{"compound": "intermetallic VMnAl", "space_group": "No. 107", "method": "HISS", "C13 [GPa]": 112.8, "C33 [GPa]": 306.2, "C44 [GPa]": 153.8, "Poisson's ratio ν_H in the Hill approximation": 0.213, "isotropic aggregate V_P [km s⁻¹]": 8.068, "transverse acoustic velocity v_T in polycrystalline form [km s⁻¹]": 4.872}
{"compound": "CsScSeTe", "space_group": "No. 160", "method": "r2SCAN", "CBM effective mass [m₀]": 0.66}
{"compound": "B2AsP", "space_group": "No. 115", "system": "1 + 1 superlattice", "method": "r2SCAN", "average high-frequency dielectric constant": 9.076, "n_∞ (orientational average)": 3.013}
{"compound": "Ga2Al3P3As2", "space_group": "No. 160", "system": "-0.5% biaxial strain in the (0001) plane", "method": "GFN1-xTB (tight binding)", "strain energy [meV atom⁻¹]": 0.489, "average in-plane stress (tensile positive) [GPa]": -0.723}
{"compound": "In2ZnHfN4 (indium zinc hafnium nitride)", "space_group": "No. 6", "method": "PBEsol", "bulk elastic modulus [GPa]": 141}
{"compound": "RbNaMg2Sb2 (rubidium sodium magnesium antimonide)", "space_group": "No. 99", "method": "PET-OMat-S (machine-learned potential)", "remark": "without LO-TO splitting", "highest phonon wavenumber at q = 0 (without LO–TO splitting) [cm^-1]": 261}
{"compound": "Zn2SnO4 (zinc tin oxide)", "space_group": "No. 122", "method": "PBEsol", "lowest optical phonon frequency at Γ (imaginary shown as negative) [cm^-1]": -39.65}
{"compound": "Nb3Au2", "space_group": "I4/mmm", "system": "-2.4% biaxial strain in the (001) plane", "method": "HSE06", "density of states within about 0.2 eV of the Fermi energy [states/eV per atom]": 0.530, "strain energy [meV atom⁻¹]": 18.77, "average in-plane stress (tensile positive) [GPa]": -7.122}
{"compound": "VGaF6 (vanadium gallium fluoride)", "space_group": "No. 148", "system": "+1.5% biaxial strain in the (0001) plane", "method": "PBEsol+U+SOC", "magnetic moment [μB/atom]": 0.2}
{"compound": "V2Ni2GeSi", "space_group": "No. 99", "method": "r2SCAN-L", "E_f [eV atom⁻¹]": -0.4}
{"compound": "intermetallic Mn5Al2", "space_group": "No. 166", "method": "SevenNet-0 (machine-learned potential)", "lowest optical phonon frequency at Γ (imaginary shown as negative) [cm^-1]": 27.32}
{"compound": "CsRbCd2As2", "space_group": "P-3m1", "method": "TASK", "hole effective mass (harmonic mean over directions) [m₀]": 0.108}
{"compound": "YSF", "space_group": "No. 187", "method": "PET-MAD-S 1.6 (machine-learned potential)", "atomic volume [Å^3/atom]": 17, "expt.": "YSF (P63/mmc): volume 19.75 Å³/atom (diffraction)"}
{"compound": "intermetallic TiPdNiSn", "space_group": "No. 216", "method": "r2SCAN+rVV10", "E_f [eV atom⁻¹]": -0.5}
{"compound": "MgZn2In2Se6 (magnesium zinc indium selenide)", "space_group": "No. 1", "system": "-1% biaxial strain in the (100) plane", "method": "HSE06", "computed VBM–CBM gap [eV]": 1.9}
{"compound": "CaPbGa2O5 (calcium lead gallium oxide)", "space_group": "No. 8", "method": "r2SCAN", "E_f [eV atom⁻¹]": -2.1}